{"compound": "Zn4Hg3Se3Te4", "space_group": "R3m", "system": "+2% biaxial strain in the (0001) plane", "method": "r2SCAN meta-GGA", "average volume per atom [Å^3/atom]": 30}
{"compound": "CdCa₂Ba", "space_group": "Cmcm, No. 63", "method": "HSE06 hybrid DFT", "ΘD (elastic) [K]": 150.5}
{"compound": "HgCrF6", "space_group": "R-3", "method": "optPBE-vdW", "density of states N(E) averaged over approximately EF ± 0.2 eV [states/eV per atom]": 0.808, "spin polarization near the Fermi level [%]": 100, "largest single-site spin moment (m_max) [μ_B]": 1.914}
{"compound": "hexagonal Ge₂Sb₂Te₅", "method": "DFT-LDA", "remark": "doubtful: the k-mesh, or the interpolation on it, may be too coarse", "density of states N(E) averaged over approximately EF ± 0.2 eV [states/eV per atom]": 0.101}
{"compound": "CuCoRh₄Ru₂", "space_group": "C222, No. 21", "method": "HSE06 hybrid DFT", "remark": "doubtful", "formation energy per atom [eV per atom]": 0.1}
{"compound": "ZrHf₂GeO₈", "space_group": "Pm, No. 6", "method": "r2SCAN meta-GGA", "calculated band gap [eV]": 4.3}
{"compound": "HfSnPtS6", "space_group": "P3m1", "method": "r2SCAN meta-GGA", "calculated minimum direct energy gap [eV]": 1.702}
{"compound": "Al₂In₃P₂N₂As", "space_group": "Pm, No. 6", "system": "uniaxially strained by +1% along [001]", "method": "GGA-PBEsol", "average volume per atom [Å^3/atom]": 19}
{"compound": "AlBaTe₂F", "space_group": "P4/mmm, No. 123", "method": "HSE06 hybrid DFT", "calculated band gap [eV]": 0.0}
{"compound": "AlScBa₃O₆", "space_group": "Cmmm, No. 65", "method": "r2SCAN meta-GGA", "average volume per atom [Å^3/atom]": 16}
{"compound": "CuBa₂Br₆", "space_group": "I4/mmm, No. 139", "method": "GGA-PBEsol", "density of states N(E) averaged over approximately EF ± 0.2 eV [states/eV per atom]": 0.335}
{"compound": "MgCaO₄", "space_group": "P2₁/c, No. 14", "system": "P1̄ ordered phase, 67% dissimilar pairs", "method": "HSE06 hybrid DFT", "relative energy vs. P21/c ordering [meV atom⁻¹]": 0.004}
{"compound": "Li₈Au", "space_group": "I4/mmm, No. 139", "system": "keeping the AuAg₈ lattice", "method": "GGA-PBEsol", "density of states N(E) averaged over approximately EF ± 0.2 eV [states/eV per atom]": 0.399}
{"compound": "CoCr", "space_group": "Pm3̄m, No. 221", "method": "GGA-PBEsol", "remark": "doubtful", "incompressibility [GPa]": 243}
{"compound": "C15b SnCu₄Mg", "system": "uniaxially strained by -0.75% along [001]", "method": "r2SCAN meta-GGA", "density of states N(E) averaged over approximately EF ± 0.2 eV [states/eV per atom]": 0.140, "ΔE vs. the undeformed cell [meV atom⁻¹]": 0.399, "uniaxial normal stress (compression negative) [GPa]": -1.037}
{"compound": "BiInAu₂Pt", "space_group": "P3m1, No. 156", "method": "GGA-PBEsol", "formation energy per atom [eV per atom]": 0.0}
{"compound": "TlPdZrLi", "space_group": "P4̄3m, No. 215", "method": "MACE-MPA-0 (machine-learned potential)", "remark": "without LO-TO splitting", "maximum zone-center phonon frequency (no LO-TO splitting) [cm^-1]": 411}
{"compound": "Cs₂SiH₆", "space_group": "Fm3̄m, No. 225", "system": "uniaxially strained by -1% along [001]", "method": "GGA-PBEsol", "electron effective mass [m₀]": 0.42}
{"compound": "1T-PtSe₂", "method": "r²SCAN+rVV10", "density of states N(E) averaged over approximately EF ± 0.2 eV [states/eV per atom]": 0.161, "average electron speed at the Fermi level [10⁵ m/s]": 3.467}
{"compound": "SrBa₂Br₆", "space_group": "P6̄2m, No. 189", "method": "vdW-DF3-opt2", "electron effective mass [m₀]": 0.51}
{"compound": "Ru2Cu3", "space_group": "R-3m", "method": "r²SCAN+rVV10", "average volume per atom [Å^3/atom]": 12}
{"compound": "PbSe", "space_group": "P63mc", "method": "r²SCAN+rVV10", "elastic tensor component C33 [GPa]": 21.86, "elastic tensor component C44 [GPa]": 11.41, "ν_VRH": 0.286, "experiment": "PbSe (Fm-3m): Poisson's ratio 0.291 (isotropic average of measured elastic constants)"}
{"compound": "ZnSc₂Sb₄", "space_group": "P4̄m2, No. 115", "system": "ε_biax = +1.6% in the (001) plane, all other strains zero", "method": "r2SCAN meta-GGA", "⟨dNN⟩ [angstrom]": 2.896, "minimum first-shell distance around Sb [angstrom]": 2.666, "maximum distance from Sb to its first-shell neighbors [angstrom]": 3.167}
{"compound": "Ga₂Ni₂Sr", "space_group": "I4/mmm, No. 139", "system": "keeping the SrNi₂Si₂ lattice", "method": "HSE06 hybrid DFT", "density of states N(E) averaged over approximately EF ± 0.2 eV [states/eV per atom]": 0.578}
{"compound": "ilmenite-type ZnGeO₃", "system": "-0.75% (112̄0) biaxial strain", "method": "rigid-ion Morse (force field)", "ΔE vs. the undeformed cell [meV atom⁻¹]": 1.290, "mean in-plane stress σ∥ (positive = tensile) [GPa]": -2.856}
{"compound": "W2MoReSe8", "space_group": "Imm2", "system": "+2% biaxial strain in the (010) plane", "method": "rev-vdW-DF2", "average volume per atom [Å^3/atom]": 21}
{"compound": "Cd₂SrK₂Te₄", "space_group": "C2/m, No. 12", "method": "r2SCAN meta-GGA", "electron effective mass [m₀]": 0.24}
{"compound": "RuMnTa₂", "space_group": "P4/mmm, No. 123", "method": "PET-OMat-S (machine-learned potential)", "incompressibility [GPa]": 243}
{"compound": "AuScBaTe₃", "space_group": "Cmcm, No. 63", "system": "-0.8% (001) biaxial strain", "method": "revPBE0", "calculated minimum direct energy gap [eV]": 1.792}
{"compound": "NiAs-type PdTe", "system": "shear strain of +1.5% between the [11̄00] and [0001] directions", "method": "PBEsol+SOC", "density of states N(E) averaged over approximately EF ± 0.2 eV [states/eV per atom]": 0.500, "average electron speed at the Fermi level [10⁵ m/s]": 5.573}
{"compound": "Ni₂Pt₂CoFe₃", "space_group": "Pmmm, No. 47", "method": "GGA-PBEsol", "total magnetic moment per atom [μ_B/atom]": 1.5}
{"compound": "C₁₄H₁₂N₂O₄", "space_group": "P1̄, No. 2", "method": "BEEF-vdW", "calculated band gap [eV]": 2.9}